formula; symmetry; system; method; result; expt.
CuAuSb4; P21/c, no. 14; -; r²SCAN; E_form 0.02 eV/atom; -
Y2Ni9Ga; Cmmm; -; r²SCAN; "zz component of the Y electric-field-gradient tensor in its principal axis system 7.49 ×10²¹ V/m²; EFG asymmetry parameter η at the Y site 0.23; zz component of the Ga electric-field-gradient tensor in its principal axis system 8.18 ×10²¹ V/m²; EFG asymmetry parameter η at the Ga site 0.76; magnitude of C_Q(Ga) 33.8 MHz; max. NQR freq. (Ga) 18.4 MHz"; -
C8H16Ag2N8Pt; P-1, no. 2; -; HSE06; calculated E_gap 3.50 eV; -
BaSn3; P63/mmc, no. 194; -; r²SCAN; "lightness (L*) 81; CIE 1976 a* coordinate 4; CIELAB b* -2; C*_ab 4"; -
LiCuUTe3; P21/m, no. 11; -; r2SCAN+rVV10; "nearest-neighbour Cu–Cu distance 2.58 Å; shortest Cu–Te distance 2.62 Å; shortest Li–Te distance 2.87 Å; shortest U–Te distance 3.05 Å"; -
RbDy(CO3)2; C2/c; -; r²SCAN; E_form -2.33 eV/atom; -
CaSn(SO4)2; P-3m1; 119Sn Mössbauer spectrum; r²SCAN; "Sn isomer shift δ (vs. CaSnO3 or SnO2) 4.63 mm/s; quadrupole splitting ΔE_Q of Sn 0.31 mm/s; zz component of the Sn electric-field-gradient tensor in its principal axis system -3.74 ×10²¹ V/m²; EFG asymmetry parameter η at the Sn site 0.00"; -
Y2Zn15Ga2; R-3m; -; r²SCAN; "mean Y Bader volume 16.3 Å^3; mean Zn Bader volume 15.3 Å^3; mean Ga Bader volume 17.6 Å^3"; -
ZrTaO4; P21/c, no. 14; -; r²SCAN; "modulus of rigidity (G) 81.7 GPa; tensile modulus 219 GPa; ν 0.34; D_calc 7.54 g/cm³; incompressibility K 227 GPa; universal anisotropy 2.1"; -
Tl9CeTe6; I4/m, no. 87; -; r2SCAN+rVV10; saturation magnetization 0.022 T; -
CsEuSiS4; P212121, no. 19; -; r2SCAN+rVV10; "mean Cs Bader volume 38.4 Å^3; mean Eu Bader volume 18.0 Å^3; mean Si Bader volume 5.4 Å^3; mean S Bader volume 32.4 Å^3"; -
C10H6CuN4O4; P21/c, no. 14; -; r2SCAN+rVV10; "occupation n_2p per N atom 3.3; occupied N 2p band center relative to the valence band maximum -4.62 eV; occupation n_1s per H atom 0.6; occupied H 1s band center relative to the valence band maximum -6.24 eV"; -
Co5Al2SiB2; P4/mbm, no. 127; -; r²SCAN; "zz component of the B electric-field-gradient tensor in its principal axis system -0.48 ×10²¹ V/m²; EFG asymmetry parameter η at the B site 0.46; magnitude of C_Q(B) 0.474 MHz; max. NQR freq. (B) 0.245 MHz"; -
PbMg3(CO3)4; R32, no. 155; -; r2SCAN shifted to the HSE06 gap with spin–orbit coupling; "photon energy at which the direct absorption coefficient reaches 1 μm⁻¹ 5.25 eV; calculated onset–gap separation (E_onset − E_gap) 0.01 eV; photon energy at which the direct absorption coefficient reaches 10 μm⁻¹ 5.49 eV; direct-transition absorption coefficient α(589 nm) 0.00 per μm; η_max of an ideal 0.5 μm thick solar cell (direct transitions only) 0.0 %"; -
BaSr3Pu2N6; C2/m, no. 12; -; r²SCAN; magnitude of m_s(Pu) with SOC 2.65 Bohr magnetons; -
ThBe13; Fm-3c, no. 226; -; r²SCAN; V/N 9.9 A^3/atom; volume 10.03 Å³/atom (diffraction)
Sr2UNpN6; C2/m, no. 12; -; r²SCAN; N(E_F) 0.47 per eV per atom; -
Sc6Zr2N; C2/c, no. 15; -; r²SCAN; "stiffness coefficient c44 43.0 GPa; stiffness coefficient c55 35.6 GPa; stiffness coefficient c66 37.2 GPa; stiffness coefficient c15 -1.4 GPa; stiffness coefficient c25 2.9 GPa; stiffness coefficient c35 -4.0 GPa"; -
Mg12Zn2In5; C2/m, no. 12; -; r²SCAN; "Drude plasma frequency 4.61 eV; root mean square (RMS) electron velocity on the Fermi surface 7.06 ×10⁵ m/s; ρ_0λ product 17.7 ×10⁻¹⁶ Ω m²; lowest free-carrier plasma energy 3.93 eV; ω_p,max 5.41 eV; ρ × λ (best axis) 13.5 ×10⁻¹⁶ Ω m²"; -
C14H11NO3; P21; -; r2SCAN+rVV10; stiffness coefficient c46 -0.9 GPa; -
In4I4Br; C2/m, no. 12; -; r2SCAN+rVV10; E_form -0.49 eV/atom; -
Ba2SrPt4Sn3; P-4m2, no. 115; -; r²SCAN; "spectral extent of optical hyperbolicity 0.00 eV; mean imaginary part of the interband dielectric function from 800 to 2500 nm 30"; -
TaNbW6; Cmmm, no. 65; -; r²SCAN; "stiffness coefficient c11 492 GPa; stiffness coefficient c12 183 GPa; stiffness coefficient c13 184 GPa; stiffness coefficient c22 453 GPa; stiffness coefficient c23 225 GPa; stiffness coefficient c33 450 GPa"; -
CuMn(SeO4)2; C2/m, no. 12; -; r2SCAN+U; calculated E_gap 1.00 eV; -
ScMgRu4Ga2; P4/mmm, no. 123; -; r²SCAN; "unscreened plasma energy of the conduction electrons 5.29 eV; minimum unscreened plasma energy over polarizations 5.22 eV; lowest plasmon frequency 18.97 eV; quasi-static Q_LSPR (−ε_1/ε_2) at 633 nm 0.32; solar absorptivity of the opaque material 37 %; luminous transmittance of a 10 nm thick film 42 %"; -
MgPd4Pt4; I4/mmm, no. 139; -; r²SCAN; "σ_abs/V for a small spherical nanoparticle in water at λ = 400–700 nm 15 μm²/μm³; σ_abs/V for a small spherical nanoparticle in water at λ = 700–1350 nm 2.4 μm²/μm³"; -
Mg2Pd5Au5; C2/m, no. 12; -; r²SCAN; V/N 16.1 A^3/atom; -
Eu(HF)(BF4)2F; P21/m, no. 11; -; r²SCAN; magnetic moment at the Eu site 5.86 Bohr magnetons; -
SrYIn2; P4/mmm; -; r²SCAN; "unscreened plasma energy of the conduction electrons 4.60 eV; lowest plasmon frequency 11.61 eV; quasi-static Q_LSPR (−ε_1/ε_2) at 633 nm 0.11; solar absorptivity of the opaque material 40 %; luminous transmittance of a 10 nm thick film 19 %; spectral extent of optical hyperbolicity 0.00 eV"; -
Sc3HfNi2; Pmc21, no. 26; -; r²SCAN; mean imaginary part of the interband dielectric function from 800 to 2500 nm 28; -
MnIr4Al3; Pmmm, no. 47; -; r²SCAN; V/N 13.6 A^3/atom; -
K2CaCr2O8·2H2O; P-1, no. 2; -; HSE06; "calculated E_g^dir 4.52 eV; calculated electronic band gap E_g with SOC included 4.51 eV"; -